Computed values

With HSE06@PBE, we obtain for InGaPAs in R3m (-0.5% biaxial strain in the (0001) plane) a calculated smallest direct gap of 0.795 eV.
Calculations on NiCuAl2 in P2/m, #10 (+0.5% (001) biaxial strain) with r²SCAN yield a density of states within about 0.2 eV of the Fermi level of 0.342 states/eV per atom and a mean Fermi velocity of 7.063 10⁵ m/s.
With PBEsol, we obtain for SnPb4SeTe4 in R3m, #160 a calculated band gap of 0.35 eV.
With HSE06, we obtain for FePb2TaO6 in Fm-3m (+2% biaxial strain in the (111) plane) (remark: doubtful) a net moment of 0.50 μB per atom.
With PBEsol, we obtain for PdNi3GeSi3 in Pm, #6 a density of 7.101 g/cm³, a mean distance to the nearest neighbour of 2.316 Å, a lattice constant a of 5.263 Å, a lattice constant b of 3.406 Å, a lattice constant c of 5.733 Å and a β of the conventional cell of 90.35 °.
Calculations on Ga3PAs2 in P3m1, #156 with PBEsol yield a calculated band gap of 0.45 eV.
Calculations on IrPtGe2 in Pmn21, #31 (at a pressure of 12 GPa) with rev-vdW-DF2 yield a density of states within about 0.2 eV of the Fermi level of 0.142 states/eV per atom.
Calculations on La2NiSiTe6 in P4/mmm, #123 with PBEsol yield a density of 6.819 g/cm³, a mean distance to the nearest neighbour of 2.741 Å, a lattice constant a of 5.178 Å, a lattice constant c of 10.26 Å and a mean distance from the Te site to its 2 nearest neighbours of 2.581 Å.
With PBE, we obtain for Mo2PtNi in P2/m, #10 (remark: without LO-TO splitting) a top optical phonon of 229 cm⁻¹.
Calculations on delta-WN in P-6m2 with CHGNet 0.3.0 (machine-learned potential) yield a volume of 10.4 Å³ per atom. When it is measured, the volume is 10.23 Å³/atom (diffraction).
Calculations on AuNiPdSn in P3m1, #156 with revPBE yield an energy of formation of 0.17 eV per atom.
Calculations on omega-phase Zr with PET-MAD-S 1.6 (machine-learned potential) yield a volume of 23.2 Å³ per atom. Experiment gives Zr (Im-3m) a volume of 23.72 Å³/atom (diffraction).
With PBEsol, we obtain for ordered Mg0.25Zn0.75S in P3m1, #156 (-3.6% [0001] uniaxial strain, lateral dimensions fixed) a mean distance to the nearest neighbour of 2.303 Å, a shortest distance from Mg to its first shell of neighbours of 2.359 Å and a longest distance from Mg to its first shell of neighbours of 2.400 Å.
Calculations on MgCdZnS3 in P3m1 (-1.2% biaxial strain in the (0001) plane) with PBE yield a calculated band gap of 1.61 eV.
With PBE, we obtain for ordered Sn0.5Ge0.5Te2 in Cmmm, #65 a density of 5.732 g/cm³, a mean distance to the nearest neighbour of 2.866 Å, a lattice constant a of 9.544 Å, a lattice constant b of 9.713 Å, a lattice constant c of 4.386 Å and a mean distance from the Te site to its 3 nearest neighbours of 2.906 Å.
With PW91, we obtain for PbMgSeTe in R3m, #160 a hole mass (harmonic mean over directions) of 0.274 m_e.
Calculations on MnSe in P63/mmc, #194 with PW91 (remark: not the ground state) yield a density of states within about 0.2 eV of the Fermi level of 0.601 states/eV per atom, a mean Fermi velocity of 4.326 10⁵ m/s, a spin polarisation near the Fermi level of 7.11 % and a largest spin moment on one atom of 4.134 μB.
With LDA, we obtain for α-Cr a density of states within about 0.2 eV of the Fermi level of 0.675 states/eV per atom and a mean Fermi velocity of 5.608 10⁵ m/s.
With rVV10, we obtain for Hf2N in P42/mnm a density of states within about 0.2 eV of the Fermi level of 0.425 states/eV per atom.
With vdW-DF2, we obtain for a sheet of NiClI a net moment of 0.67 μB per atom.
Calculations on PdIrSi in Amm2 with revPBE yield a density of states within about 0.2 eV of the Fermi level of 0.434 states/eV per atom.
Calculations on Cd3S2Se in P3m1, #156 (at a pressure of 3 GPa) with vdW-DF yield a volume of 26.8 Å³ per atom.
Calculations on ordered ScIn0.5Al0.5O3 in R3, #146 with MACE-MPA-0 (machine-learned potential) yield a volume of 11.4 Å³ per atom.
With PET-OMAD-S+D3(BJ) (machine-learned potential), we obtain for Zr3Si3N8 in P-6, #174 a bulk modulus of 72 GPa.